C8H18N4O6 (P21/c): theory against experiment

Volume
- calculated, r2SCAN+D3(BJ): 8.077 Å³/atom
- calculated, r2SCAN+rVV10: 7.962 Å³/atom
- calculated, rVV10: 8.151 Å³/atom
- calculated, PET-OMAD-S+D3(BJ) (machine-learned potential): 8.039 Å³/atom
- experiment: 8.67 Å³/atom (100 K, diffraction)
- experiment: 9.10 Å³/atom (300 K, diffraction)